First-principles data

K3B6O10Cl (R3m) (on the r2SCAN structure) was studied in evGW0, where its computed energy gap equals 9.32 eV.
Within MS2, Ba₂BiInSe₅ (Cmc2₁, #36) is found to have a unit-cell parameter a of 4.330 Å, a length of lattice vector b of 19.232 Å and a unit-cell edge length c of 13.222 Å. Experimentally, Ba2BiInSe5 (Cmc21) has a = 4.328, b = 19.117, c = 13.181 Å (293 K, diffraction, on the paper's own axes).